{"formula": "AlFe₂GaH₁₂K₂", "sg": "C2", "xc": "DFT (PBEsol)", "average volume per atom [Å³/atom]": 10}
{"formula": "Au₄K₄S₇Se", "sg": "Imm2", "xc": "DD-PBE0", "theoretical E_g [eV]": 2.1}
{"formula": "AlAtSe", "sg": "C2/m", "case": "neutral At interstitial (Atᵢ), 36-atom cell", "xc": "DFT (LDA)", "cell spin magnetic moment [μB]": 1, "maximum spin magnetic moment on a single atom [μB]": 0.352}
{"formula": "Mo₂S₇Sn₂Te", "sg": "Cm", "case": "N atom occupying a S lattice site (NS) (site 4 of 5), 1 in 28", "xc": "r²SCAN+SOC", "remark": "doubtful: it includes the strain energy of another functional's geometry", "energy of substitution [eV]": 1.3}
{"formula": "Ba2Ag4Sn3Ge", "sg": "P-4m2", "case": "neutral Ge interstitial, 30-atom cell, from the pure elements", "xc": "DFT (r2SCAN)", "remark": "doubtful: it includes the strain energy of another functional's geometry", "ΔE_f [eV]": 1.7}
{"formula": "CaFeNiSi2", "sg": "I-4m2", "xc": "DFT (PBEsol)", "average volume per atom [Å³/atom]": 15}
{"formula": "Cu₂S₄SiZn", "sg": "Pmn2₁", "case": "Ni atom occupying a Cu lattice site (NiCu), 1 in 8", "xc": "hybrid DFT (HSE06)", "theoretical maximum bandgap in the neighbourhood of the Fermi energy [eV]": 2.480, "theoretical occupied-unoccupied gap [eV]": 2.480, "cell spin magnetic moment [μB]": 1, "maximum spin magnetic moment on a single atom [μB]": 0.941, "experiment": "undoped Cu2S4SiZn (orthorhombic, wurtzite-derived, Pmn21): band gap 3.25 eV"}
{"formula": "Au₃Ni₃Te₈", "sg": "R3̄m", "xc": "hybrid DFT (HSE06)", "density of electronic states g(E) within roughly 0.4 eV on either side of the Fermi level [states/eV per atom]": 0.502}
{"formula": "IrO₂", "sg": "P4₂/mnm", "case": "(1 0 0) slab, 9.0 Å film", "xc": "DFT (PBEsol)", "mean nearest-neighbour (NN) spacing [Å]": 1.951, "distance between the top and bottom atomic planes of the slab [Å]": 8.695, "minimum nearest-neighbour distance [Å]": 1.939}
{"formula": "Mo₃Te₈Ti", "sg": "Pmm2", "case": "Bi atom occupying a Te lattice site (BiTe) (site 3 of 4), 1 in 16", "xc": "MVS", "density of electronic states g(E) within roughly 0.4 eV on either side of the Fermi level [states/eV per atom]": 0.361}
{"formula": "C₄NbTa₄", "sg": "I4/m", "case": "(0 0 1) slab, 4.4 Å film", "xc": "DFT (PBEsol)", "density of electronic states g(E) within roughly 0.2 eV on either side of the Fermi level [states/eV per atom]": 0.500}
{"formula": "LaPbPd", "sg": "P31m", "xc": "DFT (r2SCAN)", "unit-cell edge length a [Å]": 7.857, "c-axis length [Å]": 4.215}
{"formula": "La₂MgY", "sg": "I4̄m2", "xc": "HISS", "theoretical E_g [eV]": 0.0}
{"formula": "AlIn₅Sb₆", "sg": "P3m1", "case": "As atom occupying a Sb lattice site (AsSb) (site 4 of 6), 1 in 18", "xc": "N12", "remark": "doubtful: it includes the strain energy of another functional's geometry", "energy of substitution [eV]": 0.0}
{"formula": "Mn5Ni", "sg": "P-62m", "case": "Al substituting for Ni, 25% Al", "xc": "DFT (r2SCAN)", "density of electronic states g(E) within roughly 0.4 eV on either side of the Fermi level [states/eV per atom]": 1.156}
{"formula": "Lu₂O₇Si₂", "sg": "C2/m", "case": "H atom occupying an O lattice site (HO) (site 3 of 3), 1 in 28", "xc": "DD-r²SCANH", "theoretical maximum bandgap in the neighbourhood of the Fermi energy [eV]": 3.817, "theoretical occupied-unoccupied gap [eV]": 3.675, "cell spin magnetic moment [μB]": 1, "maximum spin magnetic moment on a single atom [μB]": 0.099, "experiment": "undoped Lu2O7Si2 (C2/m): optical gap 7.15 eV (10 K, exciton peak in synchrotron VUV luminescence excitation)"}
{"formula": "InGa5P2As4", "sg": "Pmm2", "case": "Sn substituting for Ga (site 1 of 5), 1 in 10", "xc": "DFT (r2SCAN)", "remark": "doubtful", "energy of substitution [eV]": 1.7}
{"formula": "CoZnSb", "sg": "F-43m", "case": "neutral Co vacancy, 24-atom cell, from the pure elements", "xc": "r²SCAN+rVV10", "remark": "doubtful: it includes the strain energy of another functional's geometry", "ΔE_f [eV]": -0.1}
{"formula": "BiSbTe₃", "sg": "Pmn2₁", "case": "sheet, 1 layer", "xc": "r²SCAN+D3(BJ)", "E_vac − E_VBM [eV]": 5.2}
{"formula": "CaF₆Rb₂Zn", "sg": "Fm3̄m", "case": "O atom occupying a F lattice site (OF), 1 in 24", "xc": "DFT (LDA)", "cell spin magnetic moment [μB]": 1, "maximum spin magnetic moment on a single atom [μB]": 0.855}
{"formula": "Cl₅NiRb₂", "sg": "I4mm", "case": "(1 0 0) slab, 10.5 Å film", "xc": "DFT (r2SCAN)", "electron affinity χ [eV]": 6.1}
{"formula": "InAlAsSb", "sg": "Pmmn", "case": "neutral Al-on-Sb antisite, 32-atom cell", "xc": "DFT (PBEsol)", "density of electronic states g(E) within roughly 0.4 eV on either side of the Fermi level [states/eV per atom]": 0.390}
{"formula": "Cu₂FePt₃", "sg": "Cmmm", "case": "(0 1 0) slab, 5.8 Å film", "xc": "DFT (PBEsol)", "total magnetic moment per atom [μ_B/atom]": 0.7}
{"formula": "NbSnTiZn", "sg": "Pmmm", "case": "neutral Sn vacancy defect (VSn), 32-atom cell, from the pure elements", "xc": "DFT (r2SCAN)", "ΔE_f [eV]": 2.8}
{"formula": "Ag₄Pt", "sg": "I4/m", "xc": "DFT (r2SCAN)", "average volume per atom [Å³/atom]": 17}
{"formula": "MoO₈Sr₂W", "sg": "I4̄m2", "xc": "DFT (PBEsol)", "m_e* [m_e]": 1.26}
{"formula": "Sc6As2S", "sg": "C2/m", "case": "(110) surface, 7.0 Å film", "xc": "optPBE-vdW", "electron work function [eV]": 3.6}
{"formula": "Al₅W", "sg": "P6₃22", "xc": "r²SCAN+SOC", "density of electronic states g(E) within roughly 0.4 eV on either side of the Fermi level [states/eV per atom]": 0.186}
{"formula": "Hf₂N₆W₃Zr", "sg": "P3", "xc": "hybrid DFT (HSE06)", "remark": "doubtful: it includes the strain energy of another functional's geometry", "E_form [eV per atom]": -1.1}
{"formula": "SrAuGa2Sn", "sg": "Imm2", "xc": "DFT (LDA)", "theoretical E_g [eV]": 0.0}
{"formula": "Fe11Si5", "sg": "Pm-3m", "case": "Ge substituting for Si (site 2 of 3), 1 in 10", "xc": "hybrid DFT (HSE06)", "remark": "doubtful: the average over energy may be far from the value at the Fermi level itself, and can even change the other way", "spin polarization P close to the Fermi level [%]": -39.83}
{"formula": "CN₃Ti₄", "sg": "P2/c", "xc": "DFT (r2SCAN)", "unit-cell edge length a [Å]": 5.217, "b-axis length [Å]": 6.017, "c-axis length [Å]": 5.212, "crystal density [g cm⁻³]": 5.287, "mean nearest-neighbour (NN) spacing [Å]": 2.103, "lattice parameter β (conventional cell) [deg]": 109.5}